formula & symmetry & system & method & remark & result & measured \\
\hline
Ti-V-Mo compound Ti$_2$VMo$_2$ & - & thin (0001)-oriented layer, ~14 Å thick, indexed on the ordered crystal's axes, outermost Ti replaced by Hf & DFT-LDA & - & work function φ 3.4 eV & - \\
CoSn8 & P31m & neutral Sn interstitial, 27-atom cell, Co-rich & DFT-LDA & doubtful: it includes the strain energy of another functional's geometry & energy of formation -0.1 eV & - \\
Rh-Ni compound Rh$_2$Ni$_3$ & R-3m, #166 & - & HSE06 hybrid DFT & doubtful: it includes the strain energy of another functional's geometry & formation enthalpy -0.1 eV per atom & - \\
Cd5 Hg1 S4 Te2 & P1, #1 & - & optB88-vdW & - & calculated electronic gap between occupied and empty levels 0.066 eV & - \\
Br3 F3 Ti2 & Amm2, #38 & - & r2SCAN+D3(BJ) & - & lattice parameter along the a axis 5.367 Å; D$_{calc}$ 3.541 g/cc; average nearest-neighbor distance ⟨d$_{NN}$⟩ 2.203 Å; mean Br–neighbor distance (2 nearest neighbors) 2.519 Å & - \\
ordered Al$_{0.75}$Ga$_{0.25}$P$_{0.25}$Sb$_{0.75}$ & Pm, #6 & - & GGA-PBEsol & - & formation enthalpy -0.1 eV per atom & - \\
scandium bismuth telluride Sc$_5$Bi$_4$Te & I4/m, #87 & neutral Sc vacancy (VSc) (next to 5 Bi and 1 Te), 30-atom cell, μ$_i$ = μ$_i$(pure element) & SevenNet-l3i5 (machine-learned potential) & - & energy of formation 1.7 eV & - \\
LuTaO4 & C2/m & N substituting for O (next to 1 Lu and 2 Ta), 1 in 24 & TPSSh & doubtful & calculated largest energy gap near the Fermi level 2.285 eV & - \\
Ca-Cu-Al compound CaCuAl & I4/mmm, #139 & - & GGA-PBEsol & - & lattice parameter along the a axis 4.301 Å; c 13.64 Å; D$_{calc}$ 3.437 g/cc; average nearest-neighbor distance ⟨d$_{NN}$⟩ 2.701 Å; smallest interatomic separation 2.523 Å & - \\
tin telluride Sn$_2$Te$_3$ & R-3m, #166 & two-dimensional crystal, 1L & rVV10 & - & work function φ 5.1 eV & - \\
Pt2IBr2Cl3 & Cc & - & PET-OMat-S+D3(BJ) (machine-learned potential) & - & volume 27 Å3/atom & - \\
Ag-Pd-Zn-Al compound Ag$_{17}$PdZn$_2$Al$_4$ & I4mm, #107 & - & MS2 & - & mean density of states in a window of roughly ±0.4 eV centred on E$_F$ 0.310 states/eV per atom & - \\
CdI2-type HfS$_2$ & - & Hf-site Pt (PtHf), 1/9 substitution & vdW-DF3-opt1 & - & calculated largest energy gap near the Fermi level 1.081 eV; calculated electronic gap between occupied and empty levels 1.081 eV & undoped HfS2 (P-3m1): band gap 2.02 eV (300 K, transmittance and thermoreflectance) \\
ordered PtSe$_{1.8}$Te$_{0.2}$ & P1, #1 & Pt-site Nb (NbPt) (site 5 of 5), 1/10 substitution & r2SCAN+rVV10 & - & mean density of states in a window of roughly ±0.4 eV centred on E$_F$ 0.287 states/eV per atom & - \\
Ag-Cu compound Ag$_5$Cu$_3$ & R3m, #160 & (11-20) facet, d$_{slab}$ = 4.2 Å & r2SCAN meta-GGA & - & E$_{surf}$ 1.2 J/m^2 & - \\
cesium sodium terbium chloride Cs$_2$NaTbCl$_6$ & Fm-3m, #225 & Cl-site Br (BrCl), 1/18 substitution & GGA-PBEsol & - & ΔE$_{sub}$ 0.5 eV & - \\
zirconium titanium nitride Zr$_2$TiN & P6$_3$/mmc, #194 & - & GGA-PBEsol & - & B$_0$ 141 GPa & - \\
Ag8In2Sn & C2/m & (110) surface, 8.1 Å film & GGA-PBEsol & - & work function φ 4.3 eV & - \\
Br4 Cl1 In1 K4 & I4/m, #87 & - & vdW-DF2 & doubtful: it includes the strain energy of another functional's geometry & mixing enthalpy with respect to I4/m K$_4$InBr$_5$ and I4/m K$_4$InCl$_5$ 4.008 meV atom⁻¹ & - \\
Mn-Pt-Co-Ni compound MnPt$_4$Co$_3$Ni & Imm2, #44 & - & GGA-PBEsol & - & net magnetization 1.1 μ_B/atom & - \\
Cl3 La4 N1 S3 & P6$_3$mc, #186 & - & HSE06 hybrid DFT & - & calculated largest energy gap near the Fermi level 4.044 eV; calculated electronic gap between occupied and empty levels 4.044 eV & - \\
scandium niobium vanadium oxide Sc$_2$NbVO$_8$ & Amm2, #38 & - & GAM & - & median optical excitation energy 6.572 eV & - \\
α-TiAu & - & Ti-site Na (NaTi), Na doping level: 25% & r2SCAN meta-GGA & - & mean density of states in a window of roughly ±0.4 eV centred on E$_F$ 1.012 states/eV per atom & - \\
hafnium tin platinum sulfide HfSnPtS$_6$ & - & two-dimensional crystal & DFT-LDA & - & EA 5.3 eV & - \\